Simulation summary

CoPtNi4Cu2 (P3m1), 1 + 1 superlattice; PET-OMat-S (machine-learned potential); volume: 11.9 A^3/atom
As$_4$CdGe$_2$Mg (P222$_1$, No. 17), (2+2) SL; MACE-MPA-0 (machine-learned potential); volume: 26.0 A^3/atom
Cs$_2$PdC$_2$ (cesium palladium carbide) (P-3m1, No. 164); GGA-PBE; volume: 30.4 A^3/atom [experimental value: volume = 29.02 Å³/atom (diffraction)]
tantalum heminitride (R-3m, No. 166); DFT-LDA; volume: 12.9 A^3/atom
PtNiSi2 (Pmn21); GGA-PBE; volume: 13.9 A^3/atom
SiSn (P-6m2, No. 187); MACE-MPA-0 (machine-learned potential); volume: 27.6 A^3/atom
GeSi (Pmma, No. 51), (1+1) SL; GGA-PBEsol; volume: 21.4 A^3/atom
4H-zinc monosulfide (P6$_3$mc, No. 186); CHGNet 0.3.0 (machine-learned potential); volume: 20.3 A^3/atom [experimental value: volume = 19.81 Å³/atom (4-layer polytype, diffraction)]
PdPtNi$_2$Ge$_4$ (palladium platinum nickel germanide) (Pm, No. 6), (1+1) SL; GGA-PBE; volume: 15.2 A^3/atom
Mg$_2$Cu$_4$SnSi (magnesium copper tin silicide) (P-3m1, No. 164), (2+2) SL; GGA-PBE; volume: 15.8 A^3/atom
wurtzite aluminium arsenide; PBE+D3(BJ); volume: 22.8 A^3/atom [experimental value: AlAs (F-43m): volume = 22.67 Å³/atom (diffraction)]
WSeS (P-3m1), 2 + 2 superlattice; GFN1-xTB (tight binding); volume: 17.9 A^3/atom
AuSn$_2$Sb$_2$ (gold tin antimonide) (Aea2, No. 41), (1+1) SL; GGA-PBE; volume: 26.8 A^3/atom
GeSiSn$_2$ (P2/c, No. 13), (2+2) SL; GFN1-xTB (tight binding); volume: 27.6 A^3/atom
IrPt intermetallic (P-6m2, No. 187), (1+1) SL; GGA-PBEsol; volume: 14.6 A^3/atom
Cd$_2$HgSe$_2$Te$_2$Zn (Pm, No. 6), (1+1) SL; Stillinger-Weber (force field); volume: 29.3 A^3/atom